DFT results

According to MACE-MPA-0 (machine-learned potential), Cu2CdSnO4 [P-3m1] has a shear modulus (Hill average) of 25.06 GPa, a Young's modulus (Hill average) of 69.35 GPa, an elastic constant C11 of 130.3 GPa, an elastic constant C12 of 58.35 GPa, an elastic constant C13 of 83.01 GPa and an elastic constant C33 of 235.1 GPa.
At the SevenNet-0 (machine-learned potential) level, Cd2HgZnSe4 [P3m1] shows a shear modulus (Hill average) of 13.31 GPa, a Young's modulus (Hill average) of 36.37 GPa, an elastic constant C11 of 62.96 GPa, an elastic constant C12 of 38.58 GPa, an elastic constant C13 of 32.18 GPa and an elastic constant C33 of 77.15 GPa.
According to PET-OMat-S (machine-learned potential), Ag5PS4I2 [Amm2] has a shear modulus (Hill average) of 9.64 GPa, a Young's modulus (Hill average) of 26.26 GPa, a Poisson's ratio (Hill average) of 0.362, a longitudinal speed of sound in a polycrystal of 2.906 km/s, a transverse speed of sound in a polycrystal of 1.350 km/s and an elastic Debye temperature of 155.0 K.
According to PET-OMat-S+D3(BJ) (machine-learned potential), Cs2PdC2 [P-3m1] has a shear modulus (Hill average) of 12.69 GPa, a Young's modulus (Hill average) of 33.47 GPa, an elastic constant C11 of 33.48 GPa, an elastic constant C12 of 18.78 GPa, an elastic constant C13 of 6.75 GPa and an elastic constant C33 of 202.1 GPa.
In experiments on CdSe (P63mc), the shear modulus is 15.29 GPa (polycrystal, 295 K, from pulse-echo speeds of sound), the Young's modulus is 42 GPa, the C11 is 74.1 GPa (hexagonal, single crystal, constant electric field), the C12 is 46.09 GPa (single crystal, 298 K), the C13 is 39.3 GPa (hexagonal, single crystal, constant electric field) and the C33 is 84.51 GPa (single crystal, 300 K). According to SevenNet-l3i5 (machine-learned potential), wurtzite CdSe [P63mc] has a shear modulus (Hill average) of 13.20 GPa, a Young's modulus (Hill average) of 36.06 GPa, an elastic constant C11 of 62.80 GPa, an elastic constant C12 of 38.52 GPa, an elastic constant C13 of 31.81 GPa and an elastic constant C33 of 72.72 GPa.
According to PET-OMAD-S (machine-learned potential), Zr3Ta2Nb2N7 [R3m] has a shear modulus (Hill average) of 128.8 GPa, a Young's modulus (Hill average) of 332.9 GPa, an elastic constant C11 of 425.4 GPa, an elastic constant C12 of 158.7 GPa, an elastic constant C13 of 216.2 GPa and an elastic constant C33 of 372.6 GPa.
At the MACE-MPA-0+D3(BJ) (machine-learned potential) level, Al2B3N4P [Imm2] shows a shear modulus (Hill average) of 116.5 GPa, a Young's modulus (Hill average) of 295.9 GPa, a Poisson's ratio (Hill average) of 0.269, a Vickers hardness (empirical estimate) of 17.60 GPa, a longitudinal speed of sound in a polycrystal of 10.56 km/s and a transverse speed of sound in a polycrystal of 5.935 km/s.
According to MACE-MPA-0 (machine-learned potential), SnMg3Hf4O12 [Im-3] has a shear modulus (Hill average) of 94.64 GPa, a Young's modulus (Hill average) of 242.7 GPa, an elastic constant C11 of 348.0 GPa, an elastic constant C12 of 104.7 GPa, an elastic constant C44 of 79.93 GPa and a Poisson's ratio (Hill average) of 0.282.
According to PET-OMat-S (machine-learned potential), W3TaSi8 [Immm] has a shear modulus (Hill average) of 151.6 GPa and a Young's modulus (Hill average) of 364.8 GPa.
At the SevenNet-0 (machine-learned potential) level, Cu2ClI [P3m1] shows a shear modulus (Hill average) of 10.53 GPa, a Young's modulus (Hill average) of 29.39 GPa, an elastic constant C11 of 60.49 GPa, an elastic constant C12 of 40.46 GPa, an elastic constant C13 of 36.38 GPa and an elastic constant C33 of 79.94 GPa.
According to DFT (PBEsol), BaCaTi2O6 [Fm-3m] has a shear modulus (Hill average) of 114.9 GPa, a Young's modulus (Hill average) of 285.6 GPa, an elastic constant C11 of 339.3 GPa, an elastic constant C12 of 107.8 GPa and an elastic constant C44 of 114.4 GPa.
At the PET-OMat-S (machine-learned potential) level, Ga5AlP3As3 [Cm] shows a shear modulus (Hill average) of 42.89 GPa and a Young's modulus (Hill average) of 106.1 GPa.